Computed values

hexagonal Sc3In by PET-OMAD-S (machine-learned potential) => volume per atom 22.3 A^3/atom; vs experiment: volume 23.13 Å³/atom (diffraction)
Ca2 Hf1 P3 Sb1 Zr1 [#6] by DFT-r2SCAN => d_min(Hf–first shell) 2.617 Å, distance from Hf to its farthest first-shell neighbor 2.883 Å
C1 Mo2 Si2 Y1 [#123] by optB88-vdW => calculated bandgap 0.00 eV
Ag1 Cu2 Ru3 [#156] by WC => average DOS within approximately ±0.2 eV of the Fermi level 1.041 states/eV per atom, spin polarization P close to the Fermi level -1.64 %, largest single-site spin moment (m_max) 0.326 μB
Ca2Rh3Ni [R-3m] by DFT (LDA) => calculated bandgap 0.00 eV
Cu1 Ni1 W2 [#123] by DFT (LDA) => average DOS within approximately ±0.2 eV of the Fermi level 0.946 states/eV per atom, Fermi velocity averaged over the Fermi surface 3.510 10⁵ m/s
Ge1 Ti1 [#11] by PET-MAD-S 1.6 (machine-learned potential) => maximum phonon frequency at Γ (simulation cell) 303.4 cm-1
F6 Sn1 Sr1 [#225] by HSE12 => calculated bandgap 8.70 eV
KZnAs [P4/nmm] by N12 => formation enthalpy -0.34 eV atom⁻¹
N1 Sc1 Ti1 [#156] by PBEsol+DMFT => calculated bandgap 0.00 eV
Ga2AlBN4 [P-42m], +1.5% biaxial strain in the (001) plane by DFT-PBEsol (remark: without LO-TO splitting) => highest-frequency Γ mode without LO–TO splitting 739 cm-1
Al1 As1 P1 Sc1 [#160], biaxially strained by -1% in the (11-20) plane by r2SCAN+D3(BJ)-ATM => strain energy per atom 1.770 meV/atom, average of the two in-plane principal stresses (tension taken as positive) -1.160 GPa
Cd2 S3 Sn2 Te1 [#38] by rVV10 => formation enthalpy -0.38 eV atom⁻¹
As5 In6 Sb1 [#115] by GFN1-xTB (tight binding) => minimum optical phonon frequency ω_min at the Γ point (imaginary modes negative) -27.45 cm-1
Cd2 Hg1 Te4 Zn1 [#156] by DFT-HSE06 => minimum optical phonon frequency ω_min at the Γ point (imaginary modes negative) 22.27 cm-1
HfCu4Au [F-43m] by vdW-DF-C09 => volume per atom 13.4 A^3/atom
Co3Si [P63/mmc], -2.4% uniaxial strain along [0001] by HISS => average DOS within approximately ±0.2 eV of the Fermi level 0.429 states/eV per atom, strain energy per atom 9.633 meV/atom, stress along the uniaxial loading direction (positive for tension) -13.05 GPa
Ir1 Rh1 Ti2 [#225] by r2SCAN+D3(BJ)-ATM => average DOS within approximately ±0.2 eV of the Fermi level 1.256 states/eV per atom, Fermi velocity averaged over the Fermi surface 3.411 10⁵ m/s
La2 Se6 Tl3 Y1 [#12] by DFT-PBEsol => volume per atom 29.8 A^3/atom
K1 Si1 Tl1 [#187] by GAM => volume per atom 34.1 A^3/atom
Nb2CSb [P63/mmc], on the lattice of Hf2CSb by WC => calculated bandgap 0.00 eV
Al2 Cu2 S3 Te1 [#5], biaxially strained by +1.5% in the (100) plane by DFT-PBEsol => volume per atom 20.2 A^3/atom
Li3 S3 Se1 V1 [#160] by DFT-r2SCAN (remark: doubtful) => orientationally averaged effective hole mass (harmonic average) 1.886 m0
Zr2InN [R-3m] by PBEsol+SOC => average DOS within approximately ±0.2 eV of the Fermi level 0.449 states/eV per atom
Ge13C [I-4m2] by DFT-r2SCAN => volume per atom 21.1 A^3/atom
Mg3Zn3SiO8 [C2/m] by DFT-HSE06 (remark: doubtful) => orientationally averaged effective hole mass (harmonic average) 0.851 m0
MgHfF6 [Fm-3m] by DFT (LDA) => average electron effective mass 0.61 m0
S3 Sc2 [#148], at a pressure of 1.5 GPa by r2SCAN+D3(BJ) => total (electronic + ionic) dielectric constant 17.8
tetragonal ZnP2, biaxially strained by +3% in the (001) plane by DFT-PBEsol => minimum optical phonon frequency ω_min at the Γ point (imaginary modes negative) 57.67 cm-1
Hf4CoAg [P4/mmm] by DFT (LDA) => average DOS within approximately ±0.2 eV of the Fermi level 0.644 states/eV per atom, largest single-site spin moment (m_max) 0.000 μB
YCoNiB2 [I-4m2] by DFT-r2SCAN => resistivity ρ at 300 K 17.4 μΩ·cm
Cd2 S1 Te1 [#31], at a pressure of 1.5 GPa by DFT-HSE06 => calculated bandgap 1.27 eV